Calculated properties

| formula | space group | system | observed | functional | remark | result |
|---|---|---|---|---|---|---|
| Ga2S3 | R-3c | +2.4% biaxial strain in the (0001) plane | unstrained Ga2S3 (monoclinic, Cc): band gap 3.05 eV (single crystal, 300 K, thermoreflectance) | mBJ | - | calculated band gap 1.31 eV |
| Al1 Cu2 In1 O4 | #187 | pressurized to 4 GPa | - | PBEsol | doubtful: the differences between the cells may be largely numerical noise or rounding | electron effective mass 0.65 m_0 |
| Ba1 Bi1 Cl8 La1 | #5 | uniaxially strained by +2% along [010] | - | PBEsol | - | longest La bond length in the first coordination shell 2.917 Å; average strain perpendicular to the loading direction -0.555 % |
| Bi2 La1 Li3 | #164 | -2% (0001) biaxial strain | - | PET-OMat-S (machine-learned potential) | without LO-TO splitting | maximum zone-center phonon frequency (no LO-TO splitting) 362 cm-1 |